Computed values

We ran r2SCAN on Y2GaSn (space group #11) and found that its formation energy is -0.8 eV/atom.
When TlCu2TaS4 (space group #40) is calculated with r2SCANh, the formation energy is -0.8 eV/atom.
We ran HSE06 on SrGa4Se7 (space group #31) and found that its formation energy is -1.0 eV/atom.
We ran r2SCAN on CaCuP (space group #194) and found that its formation energy is -1.0 eV/atom.
When RbDy2CuSe4 (space group Cmcm) is calculated with r2SCAN, the formation energy is -1.8 eV/atom.
When Na2S (space group #194) is calculated with r2SCAN, the formation energy is -1.2 eV/atom. When Na2S (Fm-3m) is measured, the formation enthalpy is -364.8 kJ/mol (298 K).
We ran r2SCAN on TiWB2 (space group #38) and found that its formation energy is -0.8 eV/atom.
When K2Mg3H8 (space group #65) is calculated with r2SCANh, the formation energy is -0.3 eV/atom.
When Na2UO4 (space group #56) is calculated with r2SCAN, the formation energy is -2.8 eV/atom. Experiment gives Na2UO4 (Pccn) a formation enthalpy of -1880 kJ/mol, or -2.79 eV per atom (at 298 K, by solution calorimetry).
When V2CP MAX phase (space group #194) is calculated with r2SCAN, the formation energy is -0.8 eV/atom.
When BaAl2O(BO3)2 (space group R32) is calculated with r2SCAN, the formation energy is -3.1 eV/atom.
We ran r2SCAN+U on MnSc2O4 (space group #227) and found that its formation energy is -3.4 eV/atom.
We ran r2SCAN on TiTa2B4 (space group Immm) and found that its formation energy is -1.0 eV/atom.
When Ag2CdSnTe3S (space group #8) is calculated with r2SCAN, the formation energy is -0.3 eV/atom.
We ran HSE06 on zircon-type ZrSiO4 and found that its formation energy is -3.3 eV/atom. In experiments on it, the formation enthalpy is -2033.4 kJ/mol (zircon, 298 K).
We ran r2SCAN on DyNiAl (space group #189) and found that its formation energy is -0.6 eV/atom.
When hexagonal perovskite BaNiO3 is calculated with r2SCAN, the formation energy is -2.0 eV/atom.
We ran r2SCAN on rock-salt VC (space group #225) and found that its formation energy is -0.5 eV/atom. As measured, it has a formation enthalpy of -100 kJ/mol (NaCl-type).
We ran r2SCAN on SrCu2Ga (space group #166) and found that its formation energy is -0.3 eV/atom.
We ran r2SCAN on Ba2LaReO6 (space group #225) and found that its formation energy is -2.8 eV/atom.
When BaMg2RhH8 (space group #164) is calculated with r2SCAN, the formation energy is -0.4 eV/atom.
We ran r2SCAN+rVV10 on Hg2SiSe2S2 (space group #5) and found that its formation energy is -0.4 eV/atom.
When TiO2(H) (no spin) is calculated with r2SCAN+U, the formation energy is -3.2 eV/atom. As measured, TiO2 (rutile, P42/mnm) has a formation enthalpy of -944 kJ/mol (298 K).
When CuVSb2S6 (space group P1) is calculated with r2SCAN+rVV10, the formation energy is -0.4 eV/atom.